Formula, Space group, Theory, Result, expt.
Na6Se2O8FCl, "Fm-3m, No. 225", DFT-PBEsol, density 2.840 g/cm³; mean distance to the nearest neighbour 1.971 Å; lattice constant a 10.38 Å; mean distance from the Se site to its 4 nearest neighbours 1.662 Å, -
Cu4ScGa3O8, "P-3m1, No. 164", DFT-PBE, density 5.605 g/cm³; mean distance to the nearest neighbour 1.907 Å; lattice constant a 3.072 Å; lattice constant c 23.07 Å; mean distance from the Sc site to its 6 nearest neighbours 2.082 Å, -
ordered PtReSe3.5Te0.5, "Pm, No. 6", PBE+D3(BJ), density 9.757 g/cm³; mean distance to the nearest neighbour 2.523 Å; lattice constant a 6.203 Å; lattice constant b 3.242 Å; lattice constant c 12.21 Å; β of the conventional cell 90.42 °, -
Sn3N4, "I-43d, No. 220", DFT-r2SCAN, density 6.558 g/cm³; mean distance to the nearest neighbour 2.054 Å; lattice constant a 7.474 Å; shortest distance from Sn to another atom 2.054 Å, "Sn3N4 (γ, spinel, Fd-3m): density 7.42 g/cm³"
SbBN2, R3m, DFT-r2SCAN, density 6.263 g/cm³; mean distance to the nearest neighbour 1.729 Å; lattice constant a 2.890 Å; lattice constant c 17.66 Å; mean distance from the Sb site to its 4 nearest neighbours 2.253 Å, -
ScLu2AlO6, "R3, No. 146", DFT-PBE, density 7.269 g/cm³; mean distance to the nearest neighbour 2.018 Å; lattice constant a 5.359 Å; lattice constant c 14.27 Å; mean distance from the Lu site to its 6 nearest neighbours 2.230 Å, -
NaMn2InS4, "I-42m, No. 121", DFT-PBE, density 3.278 g/cm³; mean distance to the nearest neighbour 2.451 Å; lattice constant a 5.831 Å; lattice constant c 11.20 Å; mean distance from the S site to its 4 nearest neighbours 2.499 Å, -
MnZnH4, "Cmmm, No. 65", DFT-PBE, density 4.261 g/cm³; mean distance to the nearest neighbour 1.756 Å; lattice constant a 6.023 Å; lattice constant b 6.066 Å; lattice constant c 2.653 Å; mean distance from the H site to its 3 nearest neighbours 1.804 Å, -
BiRuLa2O6, R3, DFT-PBE, density 7.453 g/cm³; mean distance to the nearest neighbour 2.174 Å; lattice constant a 5.967 Å; lattice constant c 14.82 Å; mean distance from the La site to its first shell of neighbours 2.446 Å, -
ordered SnS0.5Se1.5, "C2, No. 5", DFT-PBEsol, density 4.741 g/cm³; mean distance to the nearest neighbour 2.495 Å; lattice constant a 8.189 Å; lattice constant b 10.58 Å; lattice constant c 8.187 Å; β of the conventional cell 90.86 °, -
PbSnO2Se, P4/mmm, DFT-PBEsol, density 8.037 g/cm³; mean distance to the nearest neighbour 2.351 Å; lattice constant a 4.125 Å; lattice constant c 5.305 Å; mean distance from the Sn site to its 4 nearest neighbours 2.063 Å, -
Ca2AgPb, "Amm2, No. 38", DFT-PBEsol, density 5.977 g/cm³; mean distance to the nearest neighbour 3.147 Å; lattice constant a 4.952 Å; lattice constant b 3.731 Å; lattice constant c 11.88 Å; mean distance from the Pb site to its 9 nearest neighbours 3.203 Å, -
B4N3Sb, "Imm2, No. 44", PBE+D3(BJ), density 3.221 g/cm³; mean distance to the nearest neighbour 1.493 Å; lattice constant a 2.654 Å; lattice constant b 12.91 Å; lattice constant c 6.233 Å; mean distance from the Sb site to its 3 nearest neighbours 2.289 Å, -
SrBaHf2O6, P4/mmm, DFT-PBEsol, density 8.019 g/cm³; mean distance to the nearest neighbour 2.224 Å; lattice constant a 4.125 Å; lattice constant c 8.249 Å; mean distance from the Ba site to its 12 nearest neighbours 2.943 Å, -
CsCu2Cl3, Cmcm, DFT-PBEsol, density 3.979 g/cm³; mean distance to the nearest neighbour 2.484 Å; lattice constant a 9.701 Å; lattice constant b 12.24 Å; lattice constant c 5.151 Å; mean distance from the Cl site to its first shell of neighbours 2.347 Å, "a = 9.49, b = 11.88, c = 5.61 Å (diffraction, on the paper's own axes)"
Nb2S3Se, P3m1, PBE+D3(BJ), density 5.172 g/cm³; mean distance to the nearest neighbour 2.485 Å; lattice constant a 3.331 Å; lattice constant c 12.06 Å; mean distance from the Nb site to its 6 nearest neighbours 2.497 Å, -